First-principles data

formula, space group, case, functional, remark, result, measured
Hf2ZrNbO8, Pmm2, -, r²SCAN, doubtful, density of states within about 0.4 eV of the Fermi level 0.255 states/eV per atom, -
Ge3Si, P3m1, -, GFN1-xTB (tight binding), without LO-TO splitting, highest zone-center phonon frequency 323 cm-1, -
AgInBi2, Immm, -1% biaxial strain in the (001) plane, GGA-PBE, -, "density of states within about 0.2 eV of the Fermi level 0.482 states/eV per atom; mean Fermi velocity 8.850 10⁵ m/s; mean in-plane stress, positive in tension -0.554 GPa", -
Sc2InGa3N6, P31m, -, PET-OMat-S (machine-learned potential), without LO-TO splitting, highest zone-center phonon frequency 632 cm-1, -
FeCoPt2, Fm-3m, -, revPBE, not the ground state, net magnetic moment 1.46 μB/atom, -
InTe, P63/mmc, -, GGA-PBE, doubtful: it includes the strain energy of another functional's geometry, energy relative to the I4/mcm structure 55.83 meV/atom, -
VSiCSn, Pmm2, -, rSCAN, not the ground state; doubtful, density of states within about 0.2 eV of the Fermi level 0.690 states/eV per atom; mean Fermi velocity 2.436 10⁵ m/s, -
BaFe2P2O8, P-1, +2.4% uniaxial strain along [010], HSEsol, -, largest spin moment on one atom 3.679 μB, "unstrained BaFe2P2O8 (R-3): ordered moment = 5 μB (for Fe, powder neutron diffraction)"
Ge8Si7C, Cm, -2.4% uniaxial strain along [001], GGA-PBE, -, calculated band gap 0.00 eV, -
SiGeO4, P-4m2, -, LDA, doubtful: it relaxed to a cell whose proportions differ from the given one's by over 8%, formation energy -2.25 eV/atom, -
MgB2ZrO6, R-3, -0.75% biaxial strain in the (0001) plane, GLLB-SC, -, calculated smallest direct gap 7.812 eV, -
Ti4IrAg3, P4/mmm, on the lattice of Ti4IrCu3, GGA-PBEsol, -, density of states within about 0.2 eV of the Fermi level 1.137 states/eV per atom, -
GdGaO3, R-3c, -, SevenNet-0 (machine-learned potential), -, lowest optical phonon at the zone centre (negative if imaginary) -94.09 cm⁻¹, -
PbSnSSe, Pmm2, -, GGA-PBEsol, -, lattice constant a 4.183 Å; lattice constant b 5.925 Å; lattice constant c 4.284 Å; density 6.834 g/cm³; mean distance to the nearest neighbour 2.861 Å; shortest distance from S to its first shell of neighbours 2.755 Å, -
GaSb, -, +1% biaxial strain in the (001) plane, SevenNet-0 (machine-learned potential), -, "energy relative to the unstrained cell 1.001 meV/atom; mean in-plane stress, positive in tension 0.530 GPa", -
MnRuAs, P-62m, -3% biaxial strain in the (0001) plane, GGA-PBEsol, -, volume 13.9 Å³/atom, unstrained MnRuAs (P-62m): volume = 14.76 Å³/atom (diffraction)
CdZnSSe, P3m1, +3.38% shear strain between [0001] and [11-20], HSE06@PBE, -, calculated band gap 1.41 eV, "Cd0.5Zn0.5S0.5Se0.5 (wurtzite, P63mc): band gap = 2.43 eV (film, 300 K, optical transmission)"
Cd7Si, P4/mmm, -, GGA-PBE, -, formation energy 0.14 eV/atom, -
AlInGa2O6, Cm, -, GGA-PBEsol, -, mean distance from the Al site to its 6 nearest neighbours 1.960 Å, -
LaAlO3, I4/mcm, +2% biaxial strain in the (001) plane, GGA-PBE, -, strain normal to the (001) plane -1.457 %, -
SnGeSiO6, P2, -, r²SCAN, -, density 3.375 g/cm³; mean distance to the nearest neighbour 1.686 Å; lattice constant a 5.344 Å; lattice constant b 5.994 Å; lattice constant c 5.495 Å; β of the conventional cell 118.2 °, -
ilmenite-type LiNbO3, R-3, -, RPBE, -, calculated band gap 3.92 eV, LiNbO3 (R3c): band gap = 4.0 eV (approximate value)
Ta4Nb2N3, C2/m, -, GGA-PBEsol, -, density of states within about 0.2 eV of the Fermi level 0.383 states/eV per atom, -
CoNi3Si8, Pmmm, at 10 GPa, GFN1-xTB (tight binding), -, volume 13.5 Å³/atom, -
demicheleite-(Cl) (BiSCl), Pnma, +1.5% biaxial strain in the (001) plane, PBE+D3(BJ), -, lowest optical phonon at the zone centre (negative if imaginary) 22.54 cm⁻¹; mean electronic relative permittivity 7.594; long-wavelength refractive index (mean over directions) 2.756, -
WMo3S8, P-6m2, +1.5% uniaxial strain along [11-20], PBE+D3(BJ), doubtful, mean electron effective mass 0.63 m_e, -
Pb2HfTiO6, R3m, "+1.5% biaxial strain in the (11-20) plane, other dimensions held", GGA-PBEsol, -, mean distance to the nearest neighbour 2.057 Å; shortest distance from Hf to its first shell of neighbours 2.004 Å; longest distance from Hf to its first shell of neighbours 2.199 Å, -
CaMn2Pb2, I4/mmm, spins alternating (001) planes, WC, -, density of states within about 0.4 eV of the Fermi level 0.711 states/eV per atom; largest spin moment on one atom 3.762 μB, -
cubic BaTiO3, Pm-3m, +3.38% shear strain between [001] and [110], GGA-PBE, -, mean distance to the nearest neighbour 2.168 Å; shortest distance from Ti to its first shell of neighbours 2.008 Å; longest distance from Ti to its first shell of neighbours 2.008 Å, -
CdZnTe2, P3m1, -, PBEsol+D3, -, volume 29.9 Å³/atom, -
ReO3-type WO3, -, -2% uniaxial strain along [110], GGA-PBE, without LO-TO splitting, highest zone-center phonon frequency 583 cm-1, -
ZrSiC2, P63mc, +2% biaxial strain in the (0001) plane, GLLB-SC, -, calculated smallest direct gap 2.022 eV, -